In the lab, LiGaSe2 (Pna21) shows a volume of 22.98 Å³/atom (diffraction). tetragonal lithium gallium selenide (LiGaSe$_{2}$) (I$\bar{4}$2d, #122) was studied in MACE-MPA-0 (machine-learned potential), where its volume per atom equals 24.2 Å³/atom.

Experiment gives unstrained KCoO2 (P4/nmm) a volume of 14.36 Å³/atom (diffraction). Within HSE, tetragonal potassium cobalt oxide (KCoO$_{2}$) (P4/nmm, #129) (+2% isotropic strain within the (001) plane) (remark: not the ground state) is found to have a volume per atom of 14.8 Å³/atom.

Within optB88-vdW, rhombohedral Pd-Au-Sn compound PdAu$_{2}$Sn$_{4}$ (R$\bar{3}$m, #166) (under uniaxial strain of +3% in the [0001] direction) is found to have a volume per atom of 25.0 Å³/atom.

As measured, CdSe (P63mc) has a volume of 28.05 Å³/atom (diffraction). Within r²SCAN, NaCl-type CdSe is found to have a volume per atom of 23.0 Å³/atom.

Within AM05, orthorhombic Mg-Y-Sc-Ir compound Mg$_{4}$YSc$_{3}$Ir$_{2}$ (Amm2, #38) (-2.25% isotropic strain within the (010) plane) is found to have a volume per atom of 20.6 Å³/atom.

orthorhombic Si$_{5}$C (Imm2, #44) was studied in MS-B86bl, where its volume per atom equals 16.5 Å³/atom.

rhombohedral PbBrI (R$\bar{3}$m, #166) (P = 2 GPa) was studied in HSE06+D3, where its volume per atom equals 35.9 Å³/atom.

orthorhombic Ti-Zn-Pt compound Ti$_{4}$ZnPt (Cmmm, #65) was studied in HSE, where its volume per atom equals 15.9 Å³/atom.

monoclinic Se$_{2}$Br (C2/m, #12) was studied in r2SCAN+D3(BJ), where its volume per atom equals 28.0 Å³/atom.

Within AM05, Co3InC (Pm-3m) is found to have a volume per atom of 10.8 Å³/atom.

rhombohedral PbAlBHfSe$_{6}$ (R3, #146) was studied in LDA, where its volume per atom equals 24.2 Å³/atom.

monoclinic BAl$_{4}$Sb$_{5}$ (Cm, #8) was studied in GGA-PBEsol, where its volume per atom equals 26.6 Å³/atom.